DFT results

compound & space group & system & observed & method & longitudinal speed of sound in a polycrystal [km/s] & transverse speed of sound in a polycrystal [km/s] & elastic Debye temperature [K] \\
\hline
AlBNP & P3m1 & -1% uniaxial strain along [1-100] & - & GGA-PBEsol & 10.44 & 6.177 & 906.3 \\
half-Heusler TiNiSi & - & - & - & PET-OMat-S (machine-learned potential) & 7.098 & 4.186 & 566.9 \\
rock-salt CaS & Fm-3m, No. 225 & - & - & PET-OMAD-S (machine-learned potential) & 6.557 & 3.873 & 453.5 \\
LaIr2 & Fd-3m & - & - & PET-OMAD-S (machine-learned potential) & 4.002 & 1.889 & 238.3 \\
CsZnCl3 & Pm-3m, No. 221 & - & - & MACE-MPA-0+D3(BJ) (machine-learned potential) & 4.086 & 2.233 & 253.9 \\
AlB3N4 & P-4m2, No. 115 & (100) biaxial strain, ε = -2.25% & - & GGA-PBEsol & 14.06 & 8.457 & 1481 \\
ZrPtGe & F-43m, No. 216 & - & - & MACE-MPA-0 (machine-learned potential) & 4.878 & 2.357 & 291.4 \\
HfGeO4 & I41md, No. 109 & - & - & GGA-PBEsol & 6.678 & 3.596 & 538.2 \\
L12 AgAu3 & - & - & - & GGA-PBEsol & 3.419 & 1.328 & 174.8 \\
LuTl3 & Pm-3m & - & - & PET-OMAD-S (machine-learned potential) & 2.111 & 0.848 & 97.44 \\
TiWIrAl & F-43m, No. 216 & - & - & PET-MAD-S 1.6 (machine-learned potential) & 4.710 & 2.041 & 279.1 \\
ScCuSn & F-43m, No. 216 & - & - & PET-OMAD-S (machine-learned potential) & 4.865 & 2.873 & 352.9 \\
Mg3PbSe4 & Pm-3m, No. 221 & - & - & GGA-PBEsol & 4.482 & 2.592 & 301.9 \\
double perovskite Cs2AgAsBr6 & - & - & - & PET-OMAD-S (machine-learned potential) & 2.881 & 1.440 & 152.0 \\
antifluorite Na2O & - & - & - & GGA-PBEsol & 6.131 & 3.636 & 496.4 \\
niningerite (MgS) & - & uniaxially strained by +2% along [001] & - & GGA-PBEsol & 7.385 & 4.465 & 565.2 \\
zinc-blende BP & - & - & Debye temperature 985 K & GGA-PBEsol & 11.36 & 7.378 & 1066 \\
half-Heusler NbFeSb & - & - & Debye temperature 375 K (polycrystal, calorimetric, C/T vs T² fit below 11 K) & PET-OMAD-S (machine-learned potential) & 5.314 & 2.846 & 367.7 \\
Sr2NH & R-3m, No. 166 & uniaxially strained by -1.2% along [11-20] & - & GGA-PBEsol & 4.603 & 2.766 & 341.1 \\
W3Ni & Pm-3m, No. 221 & - & - & PET-OMAD-S (machine-learned potential) & 4.285 & 1.996 & 274.9 \\
MgHgS2 & P-4m2 & +2% biaxial strain in the (001) plane & - & GGA-PBEsol & 3.932 & 1.831 & 212.7 \\
diamond cubic Si & Fd-3m, No. 227 & under an applied pressure of 8 GPa & Si (Fd-3m) at ambient pressure: longitudinal speed of sound 9.05 km/s, transverse speed of sound 5.34 km/s, Debye temperature 645 K (single crystal, 280 K) & PET-OMAD-S (machine-learned potential) & 8.653 & 4.485 & 564.5 \\
Cu & Fm-3m & at 4.5 GPa & Cu (Fm-3m) at ambient pressure: longitudinal speed of sound 4.76 km/s (polycrystal, 295 K), transverse speed of sound 2.3 km/s (rolled), Debye temperature 342 K (value at absolute zero) & PET-OMAD-S (machine-learned potential) & 5.117 & 2.456 & 369.6 \\
B1 SrO & - & - & longitudinal speed of sound 5.771 km/s (rock salt, single crystal, 298 K, Hill average from single-crystal constants, ultrasonic pulse), transverse speed of sound 3.423 km/s (rock salt, single crystal, 298 K, Hill average from single-crystal constants, ultrasonic pulse), Debye temperature 438.5 K (rock salt, 296 K, from elastic constants, Hill average of single-crystal elastic constants, ultrasonic pulse) & PBEsol+D3(BJ) & 6.049 & 3.575 & 463.2 \\
Ba-I & - & - & longitudinal speed of sound 2.16 km/s, transverse speed of sound 1.28 km/s, Debye temperature 110 K (compiled low-temperature limit) & PET-OMAD-S (machine-learned potential) & 1.882 & 1.158 & 98.20 \\
Ti4CN3 & Pm-3m, No. 221 & - & - & PET-OMAD-S (machine-learned potential) & 9.827 & 5.798 & 905.9 \\
Al4AsP3 & P-43m, No. 215 & - & - & PET-OMAD-S (machine-learned potential) & 6.978 & 3.859 & 463.7 \\
antifluorite Rb2Se & Fm-3m & +1.2% biaxial strain in the (001) plane & - & GGA-PBEsol & 2.698 & 1.463 & 139.3 \\
MgNiAs & F-43m & - & - & PET-OMAD-S (machine-learned potential) & 5.400 & 2.778 & 370.2 \\
ZrTi3C4 & Pm-3m & - & - & GGA-PBEsol & 9.492 & 5.758 & 859.9 \\
YAg2Al & Fm-3m, No. 225 & - & - & PET-OMAD-S (machine-learned potential) & 3.885 & 1.517 & 191.5 \\
cubic InP & F-43m, No. 216 & - & longitudinal speed of sound 5.13 km/s (zincblende, 300 K), transverse speed of sound 3.1 km/s, Debye temperature 420 K (zincblende, 273 K, calorimetric) & GGA-PBEsol & 4.809 & 2.610 & 295.0 \\